Calculated properties

When monoclinic MgLa₂TiO₆ (space group P2₁/c, monoclinic) is calculated with PBEsol, the mean atomic volume is 12.0 Å³/atom. Experiment gives it a volume of 12.10 Å³/atom (diffraction).
We ran PET-MAD-S 1.6 (machine-learned potential) on orthorhombic Cd₂Zn₂Se₃Te (space group Pmm2, orthorhombic) (applied [001]–[010] shear of +3.6%) and found that its energy difference ΔE with respect to the unstrained lattice is 2.918 meV atom⁻¹ and its τ is 0.953 GPa.